Computed values

rev-vdW-DF2 run on Pb2In2Se5 (P-3m1) finished: E_form = -0.50 eV per atom
LDA run on ZnTe (P6_3mc, No. 186), +1% uniaxial strain along [0001] finished: average volume per atom = 28.1 Å³/atom; vs experiment: unstrained ZnTe (F-43m): volume = 28.22 Å³/atom (diffraction)
PBE+D3(BJ) run on W3MoSe6Te2 (Pm, No. 6), -0.8% biaxial strain in the (001) plane finished: harmonic mean of the directional hole effective masses = 1.116 m0, ΔE vs. the undeformed cell = 1.856 meV atom⁻¹, half-trace of the in-plane stress tensor (compression negative) = -1.706 GPa
PBE run on face-centered cubic Cu finished: DOS within ~0.4 eV of EF = 0.318 states/eV per atom, polycrystalline shear modulus in the Voigt-Reuss-Hill approximation = 51.18 GPa, modulus of elasticity (Hill average) = 136.8 GPa, highest phonon frequency at q = 0 for the cell used in the calculation = 238.3 cm^-1, ν (Hill average) = 0.337, isotropic aggregate VP = 4.859 km s⁻¹; vs experiment: shear modulus = 46 GPa (fcc), Young's modulus = 123 GPa (approximate value), Poisson's ratio = 0.33 (fcc, polycrystal), longitudinal speed of sound = 5010 m/s (298 K, rolled)
vdW-DF-C09 run on Ti3NbIrCu5 (Amm2), at 8 GPa finished: average volume per atom = 13.2 Å³/atom
r2SCAN run on B5AlN6 (R3, No. 146) finished: electron band mass = 0.45 m0
PET-OMat-S (machine-learned potential) run on In4Al4As3Sb5 (Pmm2) finished: bulk modulus B = 47 GPa
PBE+D3 run on luzonite-type In3GaAs4 (P-43m) (remark: doubtful; without LO-TO splitting) finished: ω_max(Γ) = 215 cm^-1
r2SCAN run on GaAl5As6 (Pmm2) finished: min. optical phonon freq. at Γ (imag. as negative) = 64.72 cm^-1, average high-frequency dielectric constant = 8.678, long-wavelength refractive index n∞ averaged over polarisation directions = 2.946
PBEsol run on rutile VO2 (P4_2/mnm, No. 136), +1.2% uniaxial strain along [001] finished: strain averaged over the two transverse directions = -0.340 %
PBE0 run on ordered In0.5Ga0.5As (P3m1, No. 156) finished: calculated electronic band gap = 1.14 eV; vs experiment: In0.5Ga0.5As (alloy): band gap = 0.8 eV (polycrystal, 100 K, direct, n = 5e16 to 2.5e18 cm-3, photoconductivity)
optB88-vdW run on hexagonal ZnIn2S4 (P6_3mc, No. 186), -3% uniaxial strain along [1-100] (remark: doubtful: the gap is so narrow that the bands may be crossed or inverted) finished: calculated electronic band gap = 0.04 eV; vs experiment: unstrained ZnIn2S4 (hexagonal, P63mc): band gap = 2.5 eV (powder, 300 K, UV-Vis diffuse reflectance)